First-principles data

r2SCAN+rVV10 predicts that BiI3 [P63/mcm] has a computed smallest direct gap of 2.99 eV. Experiment gives BiI3 (R-3) a smallest direct gap of 1.96 eV (single crystal, spectroscopic ellipsometry).

DFT-HSE06 predicts that F6 K2 Zr1 [No. 139] has a computed smallest direct gap of 8.63 eV, a density of 2.18 g/cc and an energy relative to the most stable decomposition products of 34 meV/atom. In experiments on F6 K2 Zr1 (monoclinic, C2/c), the density is 3.58 g/cm³.

DFT-HSE06 predicts that Ra2HfO4 [I4/mmm] has a computed smallest direct gap of 4.96 eV.

r2SCAN+rVV10 gives Ag1 Fe1 O4 Si1 [No. 82] a computed smallest direct gap of 2.01 eV.

DFT-HSE06 predicts that As1 F6 Na1 Rb2 [No. 225] has a computed smallest direct gap of 6.03 eV, a density of 3.84 g/cc and an energy relative to the most stable decomposition products of 54 meV/atom.

DFT-HSE06 gives Li2 Mo2 O10 U1 [No. 2] a computed smallest direct gap of 4.64 eV.

PBE0 gives B1 Ba1 Na1 O3 [No. 12] a computed smallest direct gap of 6.23 eV, a density of 4.47 g/cc and an energy relative to the most stable decomposition products of -46 meV/atom.

DFT-HSE06 gives Ca1 K1 P1 [No. 216] a computed smallest direct gap of 2.40 eV.